Calculated properties

compound & space group & method & result & observed \\
\hline
CuAgTl2F6 & Fm-3m, No. 225 & DFT-HSE06 & ρ_calc 7.16 g/cm^3 & - \\
GaZnSr & P63/mmc, No. 194 & DFT-r2SCAN & formation energy -0.41 eV/atom & - \\
emplectite (CuBiS2) & - & HSE06+D3 & computed smallest direct gap 1.68 eV; computed fundamental gap including spin–orbit effects 1.23 eV; ρ_calc 6.69 g/cm^3; energy relative to the most stable decomposition products 6 meV per atom & band gap 1.65 eV, density 6.38 g/cm³ (emplectite) \\
inverse Heusler SnRuMn2 & - & DFT-r2SCAN & formation energy -0.13 eV/atom & - \\
Rb3LuCl6 & Fm-3m & DFT-PBE & magnetic moment per atom 0.00 μB/atom & - \\
EuNaAsS4 & Ama2, No. 40 & DFT-r2SCAN & energy of the lowest non-altermagnetic order relative to the lowest altermagnetic order -0.9 meV per magnetic atom; mean altermagnetic spin-splitting energy ⟨ΔE⟩ 0.000 eV; largest altermagnetic band splitting 0.00 eV; current spin polarization along the optimal direction 0.0 % & - \\
BiAuCa2 & P21/m, No. 11 & DFT-PBE & V/N 29.1 A^3/atom & - \\
Mn4Cs2F13 & P1, No. 1 & DFT-PBE & ρ_calc 3.67 g/cm^3; energy relative to the most stable decomposition products 29 meV per atom; energy of cohesion 4.23 eV/atom & - \\
Th2AcPS4 & I4/mcm, No. 140 & DFT-HSE06 & computed smallest direct gap 0.68 eV; computed fundamental gap including spin–orbit effects 0.67 eV & - \\
V2Rb2F11 & I4/mmm, No. 139 & DFT-r2SCAN & formation energy -3.10 eV/atom & - \\
Li3Sc(BO3)2 & P21/c & r²SCAN+rVV10 & formation energy -2.83 eV/atom & - \\
Sb2O3 & Pnma, No. 62 & DFT-PBE & computed smallest direct gap 2.72 eV & Sb2O3 (orthorhombic, Pccn): optical gap 3.3 eV \\
FeZr6Te2 & P-62m, No. 189 & DFT-r2SCAN & ρ_calc 7.42 g/cm^3; energy relative to the most stable decomposition products -7 meV per atom; energy of cohesion 5.36 eV/atom; density of states at the Fermi level 0.58 per eV per atom & - \\
MoCaRa2O6 & Fm-3m, No. 225 & DFT-HSE06 & V/N 15.2 A^3/atom & - \\
CdLi2GeSe4 & I-4, No. 82 & DD-r²SCANH with spin-orbit coupling & computed electronic band gap 3.33 eV & CdLi2GeSe4 (Pna21): band gap 2.5 eV (powder, diffuse reflectance) \\
Tl5Se2Br & I4/mcm, No. 140 & DFT-HSE06 & computed smallest direct gap 0.52 eV & - \\